Compound, Symmetry, Theory, Magnetic moment per atom [μB/atom], experiment
MnO8OsSr4, Cmmm, DFT (r2SCAN), 0.1, -
FeCoPtNi, Pmmm, DFT (LDA), 1.3, "FeCoPtNi (alloy, Fm-3m): saturation moment per atom = 1.452 μB (50 K, isothermal magnetization)"
cobalt aluminide, P-6m2, revPBE, 0.4, -
CaO4SrV, I4mm, revTPSS, 0.1, -